First-principles data

BN (space group P-6m2), sheet, 4 layers
functional: HSE03
calculated smallest valence-to-conduction band gap at the same k-point: 5.577 eV
measured: BN (hexagonal (layered), P63/mmc): smallest direct gap = 6.42 eV (film, 300 K, photocurrent excitation spectroscopy)

BiAl3AsSb (11-20) surface (space group No. 156), 8.6 Å slab
functional: DFT (LDA)
calculated smallest valence-to-conduction band gap at the same k-point: 1.039 eV

SnO2 (space group Cmmm), Ti substituting for Sn (site 2 of 2), under -2.4% of biaxial strain in the (110) plane, 1 in 8
functional: DFT-PBE
substitution energy E_sub: -4.15 eV

SiGe (001) surface (space group No. 62), 3.4-Å-thick slab passivated with hydrogen
functional: HSEsol
calculated VBM–CBM gap: 2.12 eV
measured: Si0.5Ge0.5 (alloy, amorphous): optical gap = 1.45 eV (film, hydrogenated a-Si,Ge:H, about 50 at.% Ge, glow discharge, Tauc plot)

InBi2SbTe6 (space group No. 8), two-dimensional crystal, 2L
functional: rSCAN
remark: doubtful
valence band maximum below the vacuum level: 5.00 eV

InAl2P3 (space group I-4m2), (100) surface, 5.9 Å film
functional: DFT-PBEsol
surface energy σ: 0.95 J/m²

GeSSe (space group P3m1), sheet, 1 layer
functional: DFT-HSE06
calculated smallest valence-to-conduction band gap at the same k-point: 1.483 eV

Pb3S2Se (space group No. 139), point defect V_Pb^0 (next to 2 S and 4 Se), 30-atom supercell
functional: DFT-PBEsol
mean outward relaxation of the nearest neighbours around the defect: 0.066 Å
maximum host-atom displacement: 0.088 Å

SnHfSr2O6 (space group No. 87)
functional: SevenNet-0+D3(BJ) (machine-learned potential)
cell volume per atom: 13.6 Å3/atom

Al6As5P (space group No. 8)
functional: PET-OMat-S (machine-learned potential)
enthalpy of formation: -0.50 eV atom⁻¹

Ti2Hf2N4Br3Cl (space group No. 6)
functional: optB88-vdW
cell volume per atom: 19.4 Å3/atom

TiTaO4 (space group No. 65)
functional: SevenNet-0 (machine-learned potential)
cell volume per atom: 11.5 Å3/atom

lacunar spinel Ta4GaSe8 (001) surface, 15.5 Å slab
functional: DFT-PBEsol
surface energy σ: 0.42 J/m²

NiPt5Ge3Si (010) surface (space group No. 38), 5.2 Å slab
functional: DFT-PBE
WF: 5.06 eV

alpha-quartz SiO2 (0001) surface (space group No. 154), 16.4 Å slab
functional: DFT-PBEsol
calculated VBM–CBM gap: 3.77 eV
measured: bulk SiO2 (quartz, P3121): band gap = 9.0 eV (approximate)

BiAu2Ag2K8Sb3 (space group No. 8)
functional: DFT-PBE
enthalpy of formation: -0.45 eV atom⁻¹